Q: What does GGA-PBEsol give for cubic thorium cadmium telluride (Th<sub>2</sub>CdTe) [Fm-3m]?
A: The heat of formation is -0.4 eV/atom.

Task: estimate the r²SCAN result for tetragonal yttrium zinc oxide (Y<sub>2</sub>ZnO<sub>4</sub>) [I4/mmm].
Answer: total magnetic moment per atom 0.0 μB/atom

Task: estimate the r²SCAN result for orthorhombic strontium palladium phosphide (Sr<sub>2</sub>Pd<sub>3</sub>P<sub>3</sub>) [Immm].
Answer: √⟨v_F²⟩ 5.24 10⁵ m/s and ω<sub>p</sub>,mid/ω<sub>p</sub>,min 1.8

Task: estimate the HSE result for hexagonal calcium copper phosphide (CaCuP) [P6<sub>3</sub>/mmc].
Answer: mean atomic volume 19 Å3/atom

Task: estimate the optB86b-vdW result for 2H-WSeS [P6<sub>3</sub>mc].
Answer: heat of formation -0.7 eV/atom

Task: estimate the GGA-PBEsol result for hexagonal lithium aluminum silicide (LiAlSi) [P6<sub>3</sub>mc].
Answer: mean atomic volume 17 Å3/atom
Measurements on LiAlSi (F-43m) find a volume of 17.38 Å³/atom (diffraction).

Task: estimate the r²SCAN result for tetragonal Lu-Zn-Ga compound LuZn<sub>3</sub>Ga [I4mm].
Answer: calculated density 8.52 g/cm^3, energy above the convex hull of competing phases 27 meV/atom, cohesive energy E<sub>c</sub> 2.69 eV/atom and DOS at E<sub>F</sub> 0.31 per eV per atom

Q: What does r²SCAN give for orthorhombic calcium aluminum selenide (CaAl<sub>2</sub>Se<sub>4</sub>) [Imma]?
A: The heat of formation is -1.4 eV/atom.

Q: What does r²SCAN, from the optical spectrum give for trigonal K<sub>3</sub>NaB<sub>3</sub>N<sub>3</sub> [P3]?
A: The Drude plasma energy ħω_p is 3.49 eV.

Task: estimate the r²SCAN+rVV10 result for tetragonal Li-Sn-Bi compound Li<sub>2</sub>SnBi [P4/mmm].
Answer: heat of formation -0.4 eV/atom

Q: What does r²SCAN give for trigonal K<sub>2</sub>Na(IO<sub>3</sub>)<sub>3</sub> [P3c1]?
A: The total magnetic moment per atom is 0.0 μB/atom.

Task: estimate the r²SCAN, from the Fermi surface result for trigonal TaSeS [P3m1].
Answer: average unscreened plasma frequency 4.60 eV

Task: estimate the HSE result for trigonal Cd<sub>2</sub>OBr<sub>2</sub> [P3m1].
Answer: computed E<sub>gap</sub> 1.7 eV

Q: What does r²SCAN give for hexagonal hafnium rhodium silicide (HfRh<sub>6</sub>Si<sub>4</sub>) [P-6m2]?
A: The heat of formation is -0.9 eV/atom.

Q: What does r²SCAN+rVV10 give for orthorhombic Nb-Pd compound Nb<sub>4</sub>Pd [Fmmm]?
A: The calculated density is 9.27 g/cm^3, the energy above the convex hull of competing phases is 21 meV/atom, the cohesive energy E<sub>c</sub> is 6.44 eV/atom and the DOS at E<sub>F</sub> is 0.96 per eV per atom.

Task: estimate the r²SCAN result for BaSrHg [I4mm].
Answer: calculated density 5.60 g/cm^3 and cohesive energy E<sub>c</sub> 1.85 eV/atom

Task: estimate the optB86b-vdW result for CuPtTe3 [R3m].
Answer: mean atomic volume 25 Å3/atom

Q: What does r²SCAN give for orthorhombic lithium iridium carbide (Li<sub>2</sub>IrC) [Immm]?
A: The calculated density is 7.61 g/cm^3, the energy above the convex hull of competing phases is 150 meV/atom, the cohesive energy E<sub>c</sub> is 4.54 eV/atom and the DOS at E<sub>F</sub> is 0.23 per eV per atom.

Q: What does r²SCAN give for hexagonal scandium tantalum nitride (ScTaN<sub>2</sub>) [P6<sub>3</sub>/mmc]?
A: The mean atomic volume is 11 Å3/atom.

Task: estimate the r²SCAN result for tetragonal thallium chromium fluoride (TlCrF<sub>4</sub>) [P4/mmm] (remark: or more).
Answer: effective electron mass m<sub>n</sub>* in the direction of largest mass 50 m_0

Task: estimate the r²SCAN+rVV10 result for monoclinic RbKI<sub>2</sub>O<sub>4</sub>F<sub>4</sub> [P2<sub>1</sub>].
Answer: calculated density 4.16 g/cm^3, energy above the convex hull of competing phases 6 meV/atom and cohesive energy E<sub>c</sub> 3.22 eV/atom

Q: What does HSE give for orthorhombic gallium sulfide (Ga<sub>2</sub>S<sub>3</sub>) [Imm2]?
A: The computed lowest direct bandgap is 2.75 eV.
In the lab, Ga2S3 (Cc) shows a band gap of 2.8 eV.

Task: estimate the r²SCAN result for KAlMo2O8 [P-3m1] (remark: without LO-TO splitting).
Answer: top zone-centre optical mode 1016 1/cm
Experiment gives it a highest zone-centre phonon of 1003 cm⁻¹ (powder, 295 K, Raman spectroscopy).

Q: What does r²SCAN give for monoclinic lanthanum actinium neptunium oxide (La<sub>2</sub>AcNpO<sub>8</sub>) [P2<sub>1</sub>/m]?
A: The heat of formation is -3.3 eV/atom.